First-principles data

CrB-type CaSi (Cmcm), -0.8% biaxial strain in the (001) plane / DFT-PBEsol / volume 22.7 Å³/atom; vs measured: unstrained CaSi (Cmcm): volume 24.22 Å³/atom (diffraction)
delafossite CuAlO2 (R-3m) / DFT-PBE / volume 10.3 Å³/atom; vs measured: volume 10.04 Å³/atom (diffraction)
rock-salt PbSe (Fm-3m) / SCAN / volume 29.1 Å³/atom; vs measured: volume 28.45 Å³/atom (120 K, diffraction)
trigonal TaVC (P3m1) / DFT-PBEsol / volume 12.2 Å³/atom
alpha-Ti (P63/mmc), +1.5% biaxial strain in the (0001) plane / PW91 / volume 17.5 Å³/atom; vs measured: unstrained Ti (P63/mmc): volume 17.66 Å³/atom (diffraction)
tetragonal Li<sub>2</sub>CN<sub>2</sub> (I4/mmm) / DFT (LDA) / volume 11.0 Å³/atom; vs measured: volume 11.78 Å³/atom (diffraction)
purple plague (AuAl<sub>2</sub>) / DFT-r2SCAN / volume 18.1 Å³/atom; vs measured: volume 18.00 Å³/atom (diffraction)
cubic BAs (F-43m), at a pressure of 7.5 GPa / DFT-PBEsol / volume 13.0 Å³/atom; vs measured: BAs (F-43m) at ambient pressure: volume 13.63 Å³/atom (diffraction)
α-Sn (Fd-3m), -1.6% uniaxial strain along [110] / GFN1-xTB (tight binding) / volume 34.2 Å³/atom; vs measured: unstrained Sn (Fd-3m): volume 34.19 Å³/atom (diffraction)
rock-salt ScN / DFT-PBE / volume 11.5 Å³/atom; vs measured: volume 10.94 Å³/atom (diffraction)
3C-SiC / DFT-PBE / volume 10.5 Å³/atom; vs measured: volume 10.35 Å³/atom (diffraction)
W, -3% (001) biaxial strain / PET-OMAD-S (machine-learned potential) / volume 15.2 Å³/atom; vs measured: unstrained W (Im-3m): volume 15.85 Å³/atom (diffraction)
rock-salt LaTe, at a pressure of 1.5 GPa / DFT-PBEsol / volume 31.9 Å³/atom; vs measured: LaTe (Fm-3m) at ambient pressure: volume 33.11 Å³/atom (diffraction)
trigonal HfZr<sub>2</sub>CN<sub>2</sub> (P3m1) / PET-MAD-S 1.6 (machine-learned potential) / volume 12.3 Å³/atom
cubic YB<sub>6</sub> (Pm-3m) / SCAN / volume 9.7 Å³/atom
zinc-blende ZnSe (F-43m), -2% biaxial strain in the (001) plane / Stillinger-Weber (force field) / volume 22.3 Å³/atom; vs measured: unstrained ZnSe (F-43m): volume 22.76 Å³/atom (diffraction)
AlB2-type LuB<sub>2</sub> (P6/mmm) / DFT-PBEsol / volume 10.9 Å³/atom; vs measured: volume 11.26 Å³/atom (diffraction)
CsCl-type RuSi (Pm-3m) / DFT (LDA) / volume 12.2 Å³/atom
CdTe, -3% [111] uniaxial strain / Stillinger-Weber (force field) / volume 33.9 Å³/atom; vs measured: unstrained CdTe (F-43m): volume 34.01 Å³/atom (diffraction)
NiAs-type PtSn, -3.6% (0001) biaxial strain / DFT-r2SCAN / volume 19.4 Å³/atom; vs measured: unstrained PtSn (P63/mmc): volume 19.78 Å³/atom (diffraction)
trigonal ordered Ga<sub>0.5</sub>Al<sub>0.5</sub>As (P3m1), +2.4% [0001] uniaxial strain / PET-OMAD-S (machine-learned potential) / volume 23.2 Å³/atom
trigonal LiNbO<sub>3</sub>, at a pressure of 4 GPa / DFT-PBEsol / volume 10.2 Å³/atom; vs measured: LiNbO3 (R3c) at ambient pressure: volume 10.63 Å³/atom (293 K, diffraction)
trigonal ordered Ga<sub>0.5</sub>Al<sub>0.5</sub>N (P3m1) / DFT-PBEsol / volume 10.9 Å³/atom
cubic ordered K<sub>0.5</sub>Na<sub>1.5</sub>O (Pn-3m) / PET-OMAD-S (machine-learned potential) / volume 16.3 Å³/atom